Compound; Symmetry; observed; Functional; Remark; Debye mean of the sound speeds [km/s]; Highest sound speed in any direction [km/s]; Lowest sound speed in any direction [km/s]; Acoustic impedance of a polycrystal [MRayl]; Least lattice thermal conductivity at 300 K by Cahill's model [W/(m K)]
Sn2BeCaAs4; I-4; -; r2SCAN+rVV10; -; 2.00; 4.20; 1.41; 18.5; 0.45
AgMn(PO4)2; P21/c; -; r2SCAN+U; -; 3.58; 7.63; 2.34; 24.8; 1.16
MnZnF6; R-3; -; r2SCAN+U; -; 3.01; 5.68; 2.20; 18.4; 0.99
Ra5MoN5; C2/m; -; r2SCAN+rVV10; -; 1.60; 3.26; 0.91; 19.2; 0.34
Au2Gd4O9; Pbcn; -; r2SCAN+U; -; 2.80; 5.11; 2.32; 44.6; 0.86
AgGa3As2Se2; P-4m2; -; r2SCAN+rVV10; -; 2.47; 4.63; 1.88; 23.8; 0.56
CuSr2TeO6; I4/m; -; r2SCAN+U; -; 3.33; 6.54; 2.70; 35.6; 1.05
TlMoO6P; Fddd; -; r²SCAN; -; 2.24; 4.59; 1.59; 19.9; 0.68
CuAu-ordered AlInAs2; P-4m2; -; r²SCAN; -; 3.03; 5.21; 2.24; 23.3; 0.62
MgCaSi2O6 diopside; -; mean speed of sound = 4.989 km/s (measured elastic constants); r²SCAN; -; 5.22; 9.42; 4.13; 26.4; 1.46
rock salt CaS; Fm-3m; -; r²SCAN; -; 4.50; 7.26; 3.74; 17.6; 0.89
rock salt CaO; -; -; r²SCAN; -; 5.45; 8.29; 4.85; 27.7; 1.33
WNiO4; P2/c; -; r2SCAN+U; -; 3.40; 6.85; 2.30; 46.6; 1.16
InTiZrN; P-3m1; -; r²SCAN; metallic, and in good metals electrons carry most of the heat; 4.07; 6.36; 3.50; 43.3; 1.02
TaSc2C2; P-3m1; -; r²SCAN; metallic, and in good metals electrons carry most of the heat; 3.87; 7.27; 2.65; 41.7; 1.07
WBe4O7; F-43m; -; r²SCAN; -; 5.37; 8.96; 4.22; 43.3; 1.62